We ran r2SCAN+D3(BJ) on Ge7Si [Cm, monoclinic] and found that its calculated smallest direct gap is 0.599 eV. We ran HSE06 on Al3Ga2InAs6 [P3m1, trigonal] (+4.5% biaxial strain in the (0001) plane) and found that its calculated smallest direct gap is 0.802 eV, its energy relative to the unstrained cell is 44.54 meV/atom and its mean in-plane stress, positive in tension is 6.165 GPa. We ran HSE06 on InScS2 [P63/mmc, hexagonal] (-4.5% biaxial strain in the (0001) plane, other dimensions held) (remark: doubtful) and found that its calculated smallest direct gap is 2.154 eV. When Ge5Si [I-4m2, tetragonal] (+1.6% biaxial strain in the (001) plane, other dimensions held) is calculated with SOGGA, the calculated smallest direct gap is 0.295 eV. When wurtzite GaAs (-1.5% biaxial strain in the (11-20) plane) is calculated with MS1, the calculated smallest direct gap is 0.796 eV. In the lab, unstrained GaAs (sphalerite, F-43m) shows a band gap of 1.43 eV (at Γ). When Sb4AlN5 [R3m] is calculated with r2SCAN+D3(BJ), the calculated smallest direct gap is 0.320 eV. When Al2GaAs3 [I-4m2, tetragonal] (at 3 GPa) is calculated with evGW0@r2SCAN, the calculated smallest direct gap is 2.145 eV. When MgSnP2O8 [C2/m] is calculated with B3PW91, the calculated smallest direct gap is 5.248 eV. We ran HSE12s on L21 AlFe2Ta (+0.8% biaxial strain in the (110) plane) and found that its calculated smallest direct gap is 1.749 eV. When tetragonal WBaO4 (-2% biaxial strain in the (001) plane) is calculated with evGW0@r2SCAN, the calculated smallest direct gap is 7.388 eV. When GaSc4YN6 [P-3m1, trigonal] is calculated with r²SCAN, the calculated smallest direct gap is 1.515 eV. We ran HSE06 on Ag2CdSiSe3Te [Cm] (-1.5% biaxial strain in the (100) plane) and found that its calculated smallest direct gap is 1.248 eV, its energy relative to the unstrained cell is 2.798 meV/atom and its mean in-plane stress, positive in tension is -1.076 GPa. We ran r²SCAN on GaAl3N4 [P-43m] (at 10 GPa) and found that its calculated smallest direct gap is 4.051 eV. Experiment gives Al0.75Ga0.25N (alloy, wurtzite, P63mc) a band gap of 5.25 eV (film, 300 K, deep-UV photoluminescence). We ran DD-r2SCANH on GaTlSSe [C2/m, monoclinic] (+3% uniaxial strain along [100], other dimensions held) and found that its calculated smallest direct gap is 1.404 eV. When Sc2Te2S [R-3m, rhombohedral] is calculated with HSE06+D3(BJ) (remark: doubtful: the gap is so narrow that the bands may be crossed or inverted), the calculated smallest direct gap is 1.213 eV. When GaInLi2Se4 [I-4, tetragonal] (at 3 GPa) is calculated with B3LYP, the calculated smallest direct gap is 3.194 eV.